SnCa₆O₈ (No. 225), 1.5 GPa | PBEsol | mean atomic volume 14.1 Å³ per atom
velikite (SnHgCu₂S₄) | HSE06 | mean atomic volume 21.6 Å³ per atom
Ga₂Se₂Te (No. 109), -4.5% biaxial strain parallel to (110) | LDA | mean atomic volume 26.0 Å³ per atom; vs measured: unstrained Ga2Se2Te (I41md): volume 28.26 Å³/atom (diffraction)
Ca6TiO8 (Fm-3m) | r2SCAN | mean atomic volume 13.9 Å³ per atom
Tl₄CdSb₄Te (No. 160) | vdW-DF2 | mean atomic volume 43.1 Å³ per atom
GeSi7 (P-4m2) | r2SCAN | mean atomic volume 20.4 Å³ per atom
SnIn₂S₅ (No. 1) | HSE06 | mean atomic volume 30.7 Å³ per atom
Pt₂Mn₃ (No. 123), +2% strain applied along the [100] axis | PET-OMat-S (machine-learned potential) (remark: not the ground state) | mean atomic volume 14.7 Å³ per atom
PdFe₃O (No. 221) | MS-PBEl | mean atomic volume 11.7 Å³ per atom
InRhIrZr (No. 119) | rSCAN | mean atomic volume 17.0 Å³ per atom
CuHfAs2 (R-3m) | SevenNet-l3i5 (machine-learned potential) (remark: doubtful: it relaxed to a cell whose proportions differ from the given one's by over 8%) | mean atomic volume 18.3 Å³ per atom
AlSc₆N₇ (No. 71) | PET-OMAD-S (machine-learned potential) | mean atomic volume 10.8 Å³ per atom